Calculated properties

According to r2SCAN, PbSnCdSe3 (I4mm) (at 4 GPa) has a mean density of states in a window of roughly ±0.2 eV centred on E<sub>F</sub> of 0.058 states/eV per atom.

At the CHGNet 0.3.0 (machine-learned potential) level, cobalt orthotellurate (R-3) (remark: doubtful: it relaxed to a cell whose proportions differ from the given one's by over 8%) shows an elastic stiffness coefficient c<sub>44</sub> of 27.77 GPa, a Poisson's ratio (Voigt–Reuss–Hill average) of 0.389, a v<sub>L</sub> (polycrystal) of 4.087 km s⁻¹, a transverse acoustic velocity v<sub>T</sub> in polycrystalline form of 1.743 km s⁻¹ and a Debye temperature from elastic wave velocities of 259.2 K.

At the LDA level, ordered Sr<sub>0.5</sub>Ca<sub>0.5</sub>F<sub>2</sub> (Fd-3m) shows an enthalpy of formation of -4.38 eV/atom.

At the rev-vdW-DF2 level, Ge2SbAsTe5 (P3m1) (+1.6% biaxial strain in the (0001) plane) shows a V/N of 29.3 Å^3/atom.

According to rigid-ion Morse (force field), ZrGe2SiO8 (C2) (-3% biaxial strain in the (001) plane) has a V/N of 17.7 Å^3/atom.

At the r2SCAN+D3(BJ) level, ordered Cd<sub>0.75</sub>Mg<sub>0.25</sub>S<sub>0.5</sub>Se<sub>0.5</sub> (Cmm2) shows an electron effective mass m* of 0.17 m0.

According to PBEsol, Ti<sub>4</sub>CN<sub>3</sub> (C2/m) (+0.8% uniaxial strain along [100]) has a unit cell dimension a of 9.999 Å, a lattice parameter b of 2.981 Å, a c-axis length of 5.167 Å, a theoretical density of 5.377 g cm⁻³, an average nearest-neighbor distance of 2.107 Å and a minimum first-shell distance around C of 2.100 Å.

According to r2SCAN, 211 MAX phase AlZr<sub>2</sub>C (+0.5% uniaxial strain along [0001]) has a computed energy gap of 0.00 eV.

At the r2SCAN level, ordered AlP<sub>0.5</sub>As<sub>0.5</sub> (R3m) shows a theoretical density of 3.067 g cm⁻³, an average nearest-neighbor distance of 2.392 Å, a unit cell dimension a of 3.940 Å, a c-axis length of 19.31 Å and a shortest distance between aluminum and a neighbouring atom of 2.371 Å.

At the PBEsol level, Cd2SbNbAs4 (Pmm2) shows a frequency of the lowest Γ-point optical mode (negative values denote imaginary frequencies) of 21.39 cm-1.

According to PBE0@PBE, InPS<sub>4</sub> (I-4) (-1.5% uniaxial strain along [001]) has a computed energy gap of 4.07 eV. As measured, unstrained InPS4 (I-4) has a band gap of 3.44 eV.

According to PBEsol, K2SbNbO6 (P4/mmm) has an electron effective mass m* of 0.23 m0.

According to LDA, a free-standing 2D crystal of ReMoS<sub>3</sub>Se (+1.5% uniaxial strain along a shortest lattice vector) (remark: doubtful) has a WF of 4.54 eV.

According to MACE-MPA-0 (machine-learned potential), AsTaSe<sub>4</sub> (Cmmm) (remark: without LO-TO splitting) has a top zone-centre optical mode of 207 cm-1.

According to PBEsol, ordered PbZr<sub>0.5</sub>Ti<sub>0.5</sub>O<sub>3</sub> (Pmm2) (-3% uniaxial strain along [010]) has a longest Zr bond length in the first coordination shell of 2.429 Å and a mean ε<sub>trans</sub> of 1.500 %.

At the PET-OMat-S (machine-learned potential) level, SrMnSbF (P4/nmm) (+0.75% biaxial strain in the (001) plane) (remark: doubtful: it relaxed to a cell whose proportions differ from the given one's by over 8%) shows a V/N of 24.1 Å^3/atom.